DFT results

We ran DFT (PBEsol) on the neutral V_C defect in Hf2Nb2CN3 in P4/mmm (32-atom supercell) and found that its density of states within about 0.4 eV of the Fermi level is 0.388 states/eV per atom.

When Cu3Sn in I4/mmm is calculated with r2SCAN meta-GGA, the lattice constant a is 3.892 Å and the lattice constant c is 7.407 Å.

When Ti4AlSiN2 in P-6m2 is calculated with DFT (PBEsol), the bulk modulus is 179 GPa.

We ran r2SCAN meta-GGA on the (010) surface of InBiS2 in C2/m (5.6 Å film) and found that its calculated smallest direct gap is 0.943 eV.

We ran HSE06+D3 on a two-dimensional (2D) nanosheet of Ca2PbBr6 in C2/m (2L) and found that its calculated smallest direct gap is 4.543 eV.

When SrTiO3 in P21/m is calculated with PET-OMat-S (machine-learned potential), the volume is 16.8 Å³ per atom. As measured, SrTiO3 (Pm-3m) has a volume of 11.91 Å³/atom (diffraction).

When the Pt_Si defect in Cr3Si-type Nb3Si (on 1 of 8 sublattice sites) is calculated with r2SCAN-L (remark: doubtful: it includes the strain energy of another functional's geometry), the substitution energy is -0.36 eV.

We ran DFT-LDA on the neutral V_Ni defect in NiN2S2 in C2/m (35-atom supercell, elemental reference states) (remark: doubtful: it includes the strain energy of another functional's geometry) and found that its defect formation energy is 2.74 eV.

We ran DFT (PBEsol) on KRbSn2O3 in R-3m and found that its volume is 22.0 Å³ per atom.

We ran r2SCAN meta-GGA on ordered Sc0.25Al0.75N in P-43m and found that its shear modulus (Hill average) is 88.85 GPa, its Young's modulus (Hill average) is 230.6 GPa, its energy of mixing from AlN and ScN in the F-43m structure is 88.82 meV/atom, its Poisson's ratio (Hill average) is 0.298, its longitudinal speed of sound in a polycrystal is 9.645 km/s and its transverse speed of sound in a polycrystal is 5.175 km/s.

We ran r2SCAN meta-GGA on the Au_Pd defect in YPdAs2 in C2/m (on 1 of 8 sublattice sites) (remark: doubtful: the cells may differ in a second way, such as a distortion that only some of them made, so their differences needn't come from the stated change) and found that its density of states within about 0.4 eV of the Fermi level is 0.572 states/eV per atom.

When a slab model of the (001) surface of ZrTiSn (≈8-Å-thick layer with the outermost Sn substituted by Ga, indices in the ordered crystal's lattice basis) is calculated with HSE12, the net moment is 0.51 μB per atom.

When Sb2Si3S9 in P63/m is calculated with PET-MAD-S 1.6 (machine-learned potential), the volume is 27.0 Å³ per atom.

We ran r2SCAN meta-GGA on an Y3AuAl3Ge2(10-10) slab in P-62m (film 18.1 angstroms in thickness) and found that its surface energy is 1.02 J/m².

We ran DFT (PBEsol) on a Pb4SnS5(010) slab in C2/m (film 8.3 angstroms in thickness) and found that its surface energy is 0.33 J/m².

When Ag substituting for Mg (4-fold site) in Mg3BN3 in P4/mmm (1 in 24) is calculated with optB86b-vdW (remark: doubtful: the moment doesn't fit the electron count, so bands are partly filled on this k-mesh), the net spin moment of the cell is 0.875 μB and the largest spin moment on one atom is 0.205 μB.